Calculated properties

According to r²SCAN+D4, triclinic C9H3BCl4F2N2 (space group P-1, #2) (P = 3 GPa) has a computed bandgap energy of 1.53 eV.
According to HSE06, trigonal magnesium hexafluorostannate (space group P-31c, #163) has a computed minimum direct band gap of 7.571 eV and a median ħω of optical transitions of 16.46 eV.
According to mTASK, zinc-blende gallium nitride (space group F-43m, #216) (ε_[110] = -0.8%, uniaxial) has a computed bandgap energy of 2.62 eV. Experimentally, unstrained GaN (zincblende, F-43m) has a band gap of 3.23 eV (298 K).
At the r²SCAN level, rhombohedral TlIH6 (space group R-3m, #166) shows a cell volume per atom of 12.5 Å³/atom.
According to PBEsol, Pb2Zn2S3Te (space group R3m) has a cell volume per atom of 26.8 Å³/atom.
At the HSE06+BSE level, La2Zr2O7 (space group C2/m) (+3% biaxial strain in the (001) plane) shows an index of refraction n at a wavelength of 589 nm accounting for electron-hole attraction of 1.991.
At the mTASK level, Li2CdSi (space group F-43m) shows an effective mass of electrons of 0.44 m_e.
At the HSE06 level, cubic MoHfBa2O6 (space group Fm-3m, #225) shows a computed bandgap energy of 0.00 eV.
At the HSE06 level, monoclinic Mn2Pd3Co4 (space group C2/m, #12) shows a net magnetic moment μ of 1.86 μB/atom.
According to HSE06, Ti3Pd5 (space group P4/mmm) (at 5 GPa) has a DOS near EF (about ±0.2 eV) of 0.455 states/eV per atom.
According to PBEsol, L12 Pd3Cr (space group Pm-3m, #221) ((001) in-plane biaxial strain of -0.8%) has a net magnetic moment μ of 0.00 μB/atom.
According to PBEsol, rhombohedral CuCsF6 (space group R-3, #148) (remark: doubtful: two programs disagree under PBEsol) has a cell volume per atom of 16.6 Å³/atom.
According to SevenNet-l3i5 (machine-learned potential), Ru2Al3 (space group I4/mmm) has a cell volume per atom of 13.8 Å³/atom.
At the PBEsol level, Co2NiAg3 (space group P3m1) (+2% biaxial strain in the (0001) plane, other dimensions held) shows a net magnetic moment μ of 0.69 μB/atom.
At the PET-MAD-S 1.6 (machine-learned potential) level, orthorhombic Sn2Y (space group Cmcm, #63) ((001) in-plane biaxial strain of -1.2%) shows a cell volume per atom of 25.9 Å³/atom.
According to LAK, rhombohedral ScLuC3N6 (space group R3, #146) has an optical absorption threshold at 10 per micron of 3.751 eV, a R(589 nm) of 13.23 %, a refractive index at 589 nm of 2.143, an imaginary refractive index (589 nm) of 0.000, a refractive index at 193 nm of 1.943 and an imaginary refractive index (193 nm) of 1.037.
At the LDA level, cubic Au3Cr (space group Pm-3m, #221) ((001) in-plane biaxial strain of +2%) shows a cell volume per atom of 16.2 Å³/atom.
At the r²SCAN level, tetragonal CuAg7 (space group P4/mmm, #123) ((110) in-plane biaxial strain of +1%) shows an ε⊥ (normal to the (110) plane) of -1.427 %.
According to r²SCAN+rVV10, triclinic PdS2Br6 (space group P-1, #2) (at the lattice parameters of PdS2Cl6) has a computed minimum direct band gap of 1.240 eV.
At the CHGNet 0.3.0 (machine-learned potential) level, cubic Ge2MnReO6 (space group Fm-3m, #225) shows a minimum optical phonon frequency ω_min at the Γ point (imaginary modes negative) of -273.5 cm⁻¹.
At the PBEsol level, orthorhombic NiIr5 (space group Cmmm, #65) shows a minimum optical phonon frequency ω_min at the Γ point (imaginary modes negative) of 113.5 cm⁻¹.
According to r²SCAN+D3(BJ), monoclinic zirconium molybdate (space group C2/m, #12) has a cell volume per atom of 14.5 Å³/atom. When ZrMo2O8 (C2/c) is measured, the volume is 13.00 Å³/atom (diffraction).
At the HSE06 level, orthorhombic PtPdSi2 (space group Pmc21, #26) (remark: without LO-TO splitting) shows a highest optical phonon frequency at Γ of 401 cm⁻¹.
According to PBEsol, rhombohedral CdPb3S4 (space group R-3m, #166) (at the lattice parameters of Pb3CdSe4) has an effective mass of electrons of 0.18 m_e.